A15 Nb3Rh, +0.5% strain applied along the [110] axis by GGA-PBEsol => computed band gap 0.00 eV [expt.: unstrained Nb3Rh (Pm-3n): band gap = 0 eV (a metal, no gap)]
HgIn4As4Te (R3m) by HSE => computed band gap 0.00 eV
B1 gallium(III) nitride, +1% strain applied along the [001] axis by HSE => computed band gap 1.78 eV [expt.: unstrained GaN (hexagonal, P63mc): band gap = 3.5 eV (0 K)]
AgHgPS4 (Pc) by LDA => computed band gap 1.60 eV [expt.: band gap = 2.63 eV (optical band gap)]
ilmenite-type zinc tin trioxide (R-3) by HSE => computed band gap 3.36 eV [expt.: optical gap = 3.7 eV (at an unstated temperature, by optical absorption)]
NbCo2Cu (Fm-3m), -1.5% biaxial strain in the (001) plane by r²SCAN => computed band gap 0.00 eV
Y2NiZnSi2 (Pmm2), at 10 GPa by r²SCAN => computed band gap 0.00 eV
PdIn (Pm-3m), +0.8% strain applied along the [110] axis by mBEEF => computed band gap 0.00 eV [expt.: unstrained PdIn (B2, Pm-3m): band gap = 0 eV (a metal, no gap)]
iridium triantimonide (Im-3) by sX-LDA => computed band gap 0.00 eV
RbSbCl3F (P1) by WC => computed band gap 3.25 eV
Nb4CuSn (I422), constrained to the Nb4CuGa lattice by HSE => computed band gap 0.00 eV
Zr2WSi6 (C222) by HSE => computed band gap 0.00 eV
AlPS3Se (P1), (001) in-plane biaxial strain of +0.8% by mBJ => computed band gap 2.80 eV
RhAsTe (P2_13) by DD-RSH-CAM => computed band gap 0.92 eV
VAu (Pmma), constrained to the VPt lattice by mBEEF (remark: doubtful: the cell isn't fully relaxed) => computed band gap 0.00 eV
YPd2In (Fm-3m) by HISS => computed band gap 0.00 eV